Simulation summary

compound & space group & system & functional & calculated direct band gap [eV] & lab value \\
\hline
Mo2SeTe3 & P3m1 & +1% biaxial strain in the (0001) plane & DFT-HSE06 & 1.150 & - \\
trigonal GaIn3SSe3 & P3m1 & under biaxial strain of +2% in the (0001) plane, other dimensions fixed & r2SCAN+rVV10 & 0.639 & - \\
4H-SiC & P63mc & -1% biaxial strain in the (11-20) plane & GW (G0W0 from PBE) & 4.298 & unstrained SiC (3C, F-43m): smallest direct gap 6.0 eV (298 K) \\
NaCuO & I4/mmm & - & PW91 & 1.400 & - \\
trigonal Al3N4Sc & P3m1 & - & DFT-HSE06 & 4.356 & - \\
trigonal AsIn2P & P3m1 & - & PBEsol+D3(BJ) & 0.309 & - \\
cubic LaAlO3 & Pm-3m & +1.5% biaxial strain in the (001) plane, other dimensions held & r2SCAN+D4 & 3.999 & unstrained LaAlO3 (perovskite, R-3c): band gap 5.6 eV \\
rhombohedral GeSi & R-3m & -0.5% equibiaxial strain in (11-20) & rSCAN & 1.200 & - \\
Cd4ZnSe4Te & R3m & - & HSEsol & 0.628 & - \\
cesium silver indium chloride double perovskite & - & - & HSE06@PBE & 2.255 & - \\
trigonal C2Na2Pt & P-3m1 & - & DFT-PBEsol & 0.265 & - \\
CdO4Sn3 & - & 2D slab, -2% in-plane uniaxial strain perpendicular to the shortest lattice vector & DFT-PBEsol & 1.668 & - \\
SnC2O6 & C2 & - & HSE06@PBE & 5.199 & - \\
tetragonal hafnia & - & - & GW (G0W0 from PBE) & 6.160 & HfO2 (monoclinic, P21/c): smallest direct gap 5.61 eV (powder, 300 K, diffuse reflectance) \\
tetragonal CdMg2O4Zn & P4mm & - & DFT (LDA) & 2.120 & - \\
Mg2FeH6 & Fm-3m & - & GW (G0W0 from PBE) & 2.889 & - \\